DFT results

Compound & Space group & Case & Method & Calculated band gap [eV] & observed \\
\hline
InSbSe & Cm & - & HSE03 & 1.37 & - \\
Y$_{2}$Ir$_{3}$Ga & P6$_{3}$/mmc & (10-10) face, 14.2 Å film & HSE06 & 0.00 & - \\
TlCuSe & P4/nmm & sheet, 2 layers & HSE12s & 0.79 & TlCuSe (P4/nmm): band gap 0.56 eV (polycrystal, doped, Arrhenius fit of Hall carrier density) \\
CaTiF$_{6}$ & C2/m & (100) face, 8.2 Å film & HSE06 & 7.12 & - \\
InSbTe$_{2}$S & Cm & - & M05-2X & 2.27 & - \\
La3Ir2PtSn3 & P-62m & (10-10) surface, 13.0 Å film & HSE12s & 0.00 & - \\
MgMo$_{4}$Ir$_{5}$ & P4/mmm & (110) face, 7.8 Å film & HSE06 & 0.00 & - \\
La$_{2}$Hf & Immm & - & LDA & 0.00 & - \\
CaAg2Ga & R-3m & (10-10) surface, 3.9 Å film & PBEsol & 0.00 & - \\
CaLaNiCu & Amm2 & (110) face, 5.7 Å film & HSE06 & 0.00 & - \\
Sn$_{3}$CdS$_{4}$ & Pm-3m & - & r²SCAN & 0.00 & - \\
CrPtNi3 & C2/m & (010) surface, 3.6 Å film & HSE06 & 0.00 & - \\